DFT results

| crystal | symmetry | case | method | remark | result | experimental value |
|---|---|---|---|---|---|---|
| BeCdHgSe₃ | P3m1, No. 156 | +0.5% biaxial strain parallel to (0001) | ωB97X | - | computed lowest direct bandgap 5.604 eV | - |
| AlAsSiS | P3m1 | +0.5% biaxial strain in the (0001) plane | HSE06+D3 | - | computed lowest direct bandgap 2.763 eV; mh* (harmonic average over directions) 0.532 m0; median of the optical transition energies 5.846 eV; strain energy Es 0.562 meV atom⁻¹; avg. in-plane stress (+ = tension) 0.707 GPa | - |
| β-GaSe | P63/mmc | -1% uniaxial strain along [11-20] | r2SCAN+D3(BJ) | - | computed lowest direct bandgap 1.534 eV | unstrained GaSe (P63/mmc): smallest direct gap 1.97 eV (powder, diffuse reflectance) |
| zircon-type LuVO₄ | I4₁/amd, No. 141 | uniaxially strained by -1% along [110] | DD-PBE0 | - | computed lowest direct bandgap 4.928 eV | unstrained LuVO4 (I41/amd): band gap 3.79 eV (normal-incidence reflectance maximum) |
| Sb2Se2Te | R-3m | -1% uniaxial strain along [11-20] | rVV10 | doubtful: the gap is so narrow that the bands may be crossed or inverted | computed lowest direct bandgap 0.135 eV | - |
| YIn₂AlN₄ | P4/mmm, No. 123 | - | r2SCAN0 | - | computed lowest direct bandgap 2.427 eV | - |
| ordered SrS₀.₂₅Se₀.₇₅ | Cmmm, No. 65 | keeping the Ba₄SSe₃ lattice | r2SCAN+rVV10 | - | computed lowest direct bandgap 2.881 eV | - |
| MgBi₂O₆ | P3̄1m, No. 162 | - | LAK | - | computed lowest direct bandgap 0.617 eV | MgBi2O6 (P42/mnm): optical gap 1.61 eV (diffuse reflectance) |
| B₂SbAs | Cm, No. 8 | - | HSE06 | - | computed lowest direct bandgap 1.298 eV; mh* (harmonic average over directions) 0.283 m0 | - |
| InGaCdO₄ | R3m, No. 160 | keeping the InGaZnO₄ lattice | AM05 | - | computed lowest direct bandgap 1.052 eV | - |
| C14H10 | P21 | at 1 GPa | r2SCANh | - | computed lowest direct bandgap 3.430 eV | - |
| BaSrScNbO₆ | R3, No. 146 | - | HSE06 | - | computed lowest direct bandgap 4.462 eV | - |
| Pb₆STe₅ | C2/m, No. 12 | - | HSE06 | - | computed lowest direct bandgap 1.146 eV | - |
| Pb₂ZnO₂Cl₂ | C2/m, No. 12 | - | r2SCAN | - | computed lowest direct bandgap 3.052 eV | - |
| Ba₂CdSeO₆ | Fm3̄m, No. 225 | - | SCAN | - | computed lowest direct bandgap 0.322 eV | - |
| C₄H₉PO₄S | Pc, No. 7 | uniaxially strained by +2% along [001] | r2SCAN+D3(BJ) | - | computed lowest direct bandgap 4.449 eV | - |